{"compound": "ZrS₂ (zirconium disulfide)", "system": "2D form, +1.5% uniaxial strain along the shortest lattice vector, other dimensions fixed", "method": "WC", "lowest optical phonon frequency at Γ (imaginary shown as negative) [cm⁻¹]": 150.7}
{"compound": "YF3", "space_group": "Pm-3m", "system": "started as Pm-3m", "measured": "YF3 (Pnma): static permittivity 9.723 (along b, 295 K, polarized infrared reflectance)", "method": "DFT-PBEsol", "low-frequency dielectric constant": 6.3}
{"compound": "Sr₂AgGaO₄", "space_group": "P4/mmm, tetragonal", "method": "HSE06@PBE", "calculated min. direct gap [eV]": 3.259}
{"compound": "TlAu₇O₄", "space_group": "C2/m, monoclinic", "method": "PBEsol0", "calculated min. direct gap [eV]": 2.532}
{"compound": "GaSc₅N₆", "space_group": "P6̄m2, hexagonal", "system": "+3% [0001] uniaxial strain, lateral dimensions fixed", "method": "DFT-PBEsol", "me* [mₑ]": 0.54}
{"compound": "Ta₃Nb₃Ga₂", "space_group": "Pmm2, orthorhombic", "system": "in the unit cell of Ta₃Nb₃Pb₂", "method": "DFT-PBEsol", "mean distance to the closest neighbouring atom [Å]": 2.705, "mean distance d_avg of the 12 nearest atoms from the Ga site [Å]": 2.967}
{"compound": "MnPtAs", "space_group": "P6̄2m, hexagonal", "system": "ferromagnetic", "method": "DFT (LDA)", "total magnetic moment per atom [μ_B/atom]": 1.23}
{"compound": "InPbAsI₂", "space_group": "P6̄m2, hexagonal", "method": "optB88-vdW", "density of states within about 0.2 eV of the Fermi energy [states/eV per atom]": 0.133}
{"compound": "Al2Ga2P2AsSb", "space_group": "Cm", "method": "GW (G₀W₀@PBE)", "calculated band-gap energy [eV]": 1.34}
{"compound": "Pt5NiSi3", "space_group": "Amm2", "system": "-2% biaxial strain in the (001) plane", "method": "DFT-PBEsol", "unit-cell parameter a [Å]": 3.415, "b-axis lattice constant [Å]": 11.04, "lattice parameter c [Å]": 6.607, "D_calc [g/cm³]": 14.91, "mean distance to the closest neighbouring atom [Å]": 2.397, "d_min(Si–first shell) [Å]": 2.325}
{"compound": "ZnZrBr₆", "space_group": "R3̄, rhombohedral", "method": "DFT-PBEsol", "ΔEf [eV/atom]": -1.27}
{"compound": "HfSiO4", "space_group": "I-4m2", "measured": "HfSiO4 (zircon type (hafnon), I41/amd): density 6.97 g/cm³ (synthetic)", "method": "DFT-PBE", "D_calc [g/cm³]": 6.509, "mean distance to the closest neighbouring atom [Å]": 1.843, "unit-cell parameter a [Å]": 3.747, "lattice parameter c [Å]": 9.831, "mean distance d_avg of the 6 nearest atoms from the Si site [Å]": 1.849}
{"compound": "Mo6PbSe4S4", "space_group": "P-1", "system": "-0.5% biaxial strain in the (001) plane", "method": "DFT-PBE", "calculated band-gap energy [eV]": 0.00}
{"compound": "Li₂EuTa₂O₇", "space_group": "I4/mmm, tetragonal", "method": "PBE+U", "total magnetic moment per atom [μ_B/atom]": 0.58}
{"compound": "Al₆P₄SbAs", "space_group": "Cm, monoclinic", "method": "DFT-PBEsol", "average volume per atom [Å3/atom]": 22.1}
{"compound": "Ca₂TeSe", "space_group": "P4mm, tetragonal", "system": "P4mm ordering, 33% unlike pairs", "method": "DFT-HSE06", "remark": "doubtful: it includes the strain energy of another functional's geometry", "ΔE relative to the P4/nmm configuration [meV per atom]": 5.169}
{"compound": "TiTaC2", "space_group": "R3m", "system": "-2% biaxial strain in the (0001) plane", "method": "DFT-PBE", "average volume per atom [Å3/atom]": 13.4}
{"compound": "LuCd", "space_group": "Pm3̄m, cubic", "system": "in the unit cell of SmCd", "method": "DFT-PBEsol", "density of states within about 0.2 eV of the Fermi energy [states/eV per atom]": 0.800, "average band velocity magnitude at EF [10⁵ m/s]": 5.170}
{"compound": "zinc-blende SiGe", "space_group": "F4̄3m, cubic", "system": "(001) plane strained biaxially by +0.75%", "measured": "Si0.5Ge0.5 (alloy, amorphous): optical gap 1.43 eV (film, hydrogenated a-Si,Ge:H, about 50 at.% Ge, magnetron sputtered, Tauc plot)", "method": "GW (G₀W₀@PBE)", "calculated band-gap energy [eV]": 0.92}
{"compound": "MoPt₂Si₃", "space_group": "Pmc2₁, orthorhombic", "method": "PET-OMat-S (machine-learned potential)", "ΔEf [eV/atom]": -0.60}
{"compound": "CuAlTe₂ (copper aluminum ditelluride)", "space_group": "Amm2, orthorhombic", "method": "PBE+D3(BJ)", "average volume per atom [Å3/atom]": 24.0}
{"compound": "Co₃Ni₃Cu₂", "space_group": "Pmm2, orthorhombic", "method": "DFT-PBEsol", "ΔEf [eV/atom]": 0.08}
{"compound": "HfSSe", "system": "sheet, -1% biaxial strain in its plane", "method": "DFT-PBEsol", "CBM depth below vacuum [eV]": 5.08}
{"compound": "In₃Ag₅O₄", "space_group": "Cm, monoclinic", "method": "MACE-MPA-0 (machine-learned potential)", "remark": "doubtful: it relaxed to a cell whose proportions differ from the given one's by over 8%; without LO-TO splitting", "highest Γ-point phonon frequency [cm⁻¹]": 480}
{"compound": "HgSO₄ (mercuric sulfate)", "space_group": "F4̄3m, cubic", "system": "at 6 GPa", "method": "DFT-PBE", "hole effective mass (harmonic mean over directions) [mₑ]": 4.870}
{"compound": "CuWO₄ (copper tungstate)", "space_group": "P1̄, triclinic", "system": "(010) plane strained biaxially by +1.5%", "measured": "unstrained CuWO4 (P-1): ordered moment 0.67 μB (for Cu)", "method": "DFT-PBE", "maximum atom-resolved spin moment [μ_B]": 0.608, "energy relative to the unstrained structure [meV per atom]": 2.149, "avg. in-plane stress (+ = tension) [GPa]": 2.177}
{"compound": "C₃Si", "space_group": "P4̄m2, tetragonal", "system": "(001)-plane biaxial strain: +2%, cell clamped out of plane", "method": "PET-OMAD-S (machine-learned potential)", "energy relative to the unstrained structure [meV per atom]": 11.96, "avg. in-plane stress (+ = tension) [GPa]": 11.60}
{"compound": "CaGe₄S₅", "space_group": "I4/mmm, tetragonal", "method": "vdW-DF-C09", "hole effective mass (harmonic mean over directions) [mₑ]": 0.066}
{"compound": "ScGaN2", "space_group": "P4/mmm", "system": "at 3 GPa", "method": "WC", "calculated band-gap energy [eV]": 0.00}
{"compound": "B1 hafnium carbide", "method": "DFT-PBE", "average volume per atom [Å3/atom]": 12.3}
{"compound": "LiNiAl2", "space_group": "Fm-3m", "method": "DFT-PBEsol", "average volume per atom [Å3/atom]": 12.4}
{"compound": "InGaSbAs₃", "space_group": "P3m1, trigonal", "method": "DFT-HSE06", "calculated band-gap energy [eV]": 0.00}